Simulation summary

Na2ZnO2 (I4/mmm)
functional: DFT-PBEsol
remark: without LO-TO splitting
highest zone-center phonon frequency: 754 cm-1

TaMoN2 (P-6)
functional: DFT-PBEsol
remark: without LO-TO splitting
highest zone-center phonon frequency: 689 cm-1

orthorhombic vanadium pentoxide (Pmmn), (001)-plane biaxial strain: -0.5%
functional: DFT-r2SCAN
remark: without LO-TO splitting
highest zone-center phonon frequency: 1060 cm-1
experiment: unstrained V2O5 (Pmmn): highest zone-centre phonon = 992 cm⁻¹ (Raman spectroscopy)

ZrAg3 (P63/mmc)
functional: DFT-HSE06
remark: without LO-TO splitting
highest zone-center phonon frequency: 172 cm-1